- Cr (space group #229): vdW-DF-cx spin contribution to the Cr magnetic moment 0.70 Bohr magnetons [expt.: ordered moment = 0.59 μB (bcc, for Cr, antiferromagnetic, bulk)]
- cubic ZnS: r2SCAN-L (remark: without LO-TO splitting) ω_max(Γ) 268 cm-1 [expt.: highest zone-centre phonon = 276.9 cm⁻¹ (inelastic neutron scattering at room temperature)]
- cubic CaZrO3: HSEsol calculated Eg^dir 5.28 eV
- defect chalcopyrite HgGa2S4 (space group #82): PBE+D3 volume per atom 22.4 A^3/atom [expt.: volume = 22.21 Å³/atom (diffraction)]
- K2EuSiSe5 (space group #14): vdW-DF-cx formation energy -1.12 eV atom⁻¹
- B2 LuPd: rev-vdW-DF2 net spin moment 0.00 μB per atom
- cubic CsSnCl3 (space group #221): DFT-r2SCAN formation energy -1.64 eV atom⁻¹
- cubic BN: revPBE TO phonon frequency at Γ 1015 cm-1 [expt.: zone-centre TO phonon = 1054.7 cm⁻¹ (cubic, zero-pressure intercept of linear pressure fit, Raman spectroscopy)]
- η-Ti4Ni2O: HSEsol lattice constant a 11.167 Å [expt.: a = 11.328 Å (X-ray and neutron powder diffraction)]
- beta-CdTeO3 (space group Pnma), on the r2SCAN structure: r2SCANh calculated Eg^dir 3.85 eV
- vaesite (NiS2): rVV10 bulk modulus K 92 GPa [expt.: bulk modulus = 109 GPa (vaesite, linear P-V fit to 4 GPa, static compression)]
- cubic CdS (space group #216): rVV10 formation energy -0.66 eV atom⁻¹ [expt.: formation enthalpy = -147.6 kJ/mol (powder, 298 K, oxide melt drop solution calorimetry)]
- Rb3Sb2Br9 (space group #164): vdW-DF3-opt2 volume per atom 35.4 A^3/atom [expt.: volume = 37.89 Å³/atom (diffraction)]
- A-type La2O3: rev-vdW-DF2 lattice constant a 3.928 Å, cell parameter along the c axis 6.096 Å [expt.: a = 3.94 Å (hP5)]
- Ba3Tb2P4S16 (space group #60): vdW-DF2 volume per atom 27.1 A^3/atom [expt.: volume = 24.74 Å³/atom (293 K, diffraction)]
- beta-CdP2 (space group P43212): RPBE electronic contribution to the dielectric constant 9.62 [expt.: CdP2 (tetragonal): electronic permittivity = 8.1 (single crystal, in the basal plane, 300 K, infrared reflectivity oscillator fit)]
- half-Heusler GdPdBi: rev-vdW-DF2 second-order elastic constant C33 129 GPa, second-order elastic constant C44 36.3 GPa, second-order elastic constant C66 36.3 GPa
- beta-Ga2O3 (space group C2/m), on the r2SCAN structure: r2SCAN with independent particles and HSE06's gap electronic contribution to the dielectric constant 3.47 [expt.: electronic permittivity = 3.57 (β)]
- Cd4P2I3 (space group Pbca), on the r2SCAN+rVV10 structure: B3LYP calculated band-gap energy 2.69 eV
- PbCrO4 (space group P21/c): rVV10 formation energy -1.85 eV atom⁻¹ [expt.: formation enthalpy = -930.9 kJ/mol, or -1.608 eV/atom (298.15 K)]
- half-Heusler TiNiSn (space group #216): DFT (LDA) bulk modulus K 150 GPa [expt.: bulk modulus = 124.9 GPa]
- rhombohedral Sb: r2SCANh lattice constant a 4.322 Å, cell parameter along the c axis 11.707 Å [expt.: a = 4.337, c = 11.105 Å (diffraction)]
- SrMgF4 (space group #4): PBE0 calculated band-gap energy 9.81 eV
- spinel MnFe2O4 (space group #227): optB86b-vdW volume per atom 10.5 A^3/atom [expt.: volume = 10.96 Å³/atom (diffraction)]
- Ba3MgTa2O9 (space group P-3m1): DFT-HSE06 (remark: of the electrons alone, at long wavelengths) refr. index 2.01, birefringence Δn 0.0203
- CoGa2O4 (space group #74): HSEsol calculated band-gap energy 2.59 eV [expt.: CoGa2O4 (Fd-3m): optical gap = 3.55 eV (single crystal, melt-grown bulk, ellipsometry)]
- Nd10OSe14 (space group #142): B3LYP volume per atom 26.9 A^3/atom [expt.: volume = 25.10 Å³/atom (293 K, diffraction)]
- B2 ScRu: vdW-DF-cx volume per atom 15.9 A^3/atom [expt.: volume = 16.43 Å³/atom (diffraction)]
- KF (space group #225): revTPSS second-order elastic constant C33 58.9 GPa, second-order elastic constant C44 13.5 GPa, second-order elastic constant C66 13.5 GPa [expt.: C44 = 12.5 GPa (rocksalt)]
- rock-salt CrN (space group Fm-3m): PBEsol, harmonic, on the crystal relaxed again in that (remark: relaxed again into space group Pmmn) TO phonon frequency at Γ 551 cm-1
- In(OH)3 (space group #148): DFT-r2SCAN volume per atom 9.0 A^3/atom
- orthoferrite TbFeO3: DFT-HSE06 lattice constant a 5.594 Å, b lattice parameter 7.624 Å, cell parameter along the c axis 5.292 Å [expt.: a = 5.598, b = 7.642, c = 5.329 Å (powder XRD, on the paper's own axes)]